Computed values

According to r²SCAN+rVV10, AgTe2 (space group #164) has a spin polarisation of the current, negative for the minority spin of 0.0 %, a root-mean-square Fermi velocity of 10.19 10⁵ m/s, a lowest plasma frequency of any direction of 6.50 eV, a resistivity times mean free path of 11.1 10⁻¹⁶ Ω m², a resistivity times mean free path, along the best axis of 9.3 10⁻¹⁶ Ω m² and a resistivity times mean free path, along the worst axis of 12.2 10⁻¹⁶ Ω m².
At the DFT-r2SCAN level, Li5NiCuSi2 (space group P3m1) shows an energy of formation of -0.28 eV per atom.
According to at 0 K, the Pockels tensor, LaScS3 (space group #62) has a largest clamped Pockels coefficient r of 0.00 pm/V, a largest clamped n³r over the permittivity along the field of 0.00 pm/V and a clamped n³r in the best direction of 0.0 pm/V.
According to DFT-r2SCAN, YNiSi (space group #62) has a share of sunlight that a flat surface absorbs of 51 %, a plasmonic quality −ε1/ε2 at 633 nm of 0.00, a reflectance at 633 nm of 47 %, a contrast of the reflectance between polarisations at 633 nm of 10 points and a ratio of the second-greatest to the greatest of the three principal plasma energies of 0.69.
At the time-dependent LDA level, actinium chloride (space group #176) shows a main peak of electron energy loss by TDDFT of 24.8 eV.
According to the Bethe-Salpeter equation (on r²SCAN's bands, from HSE06's gap), LiAs2O3I (space group #150) (gap: HSE06) has a photon energy of the first bright exciton (counted from HSE06's gap) of 3.37 eV.
According to HSE06 with spin-orbit coupling, HgAl2Te4 (space group I-4) has a theoretical band gap of 1.66 eV.
In the lab, GaPO4 (P3121) shows a band gap of 7.1 eV. At the DFT-HSE06 level, gallium phosphate (space group #82) shows a theoretical band gap of 6.81 eV.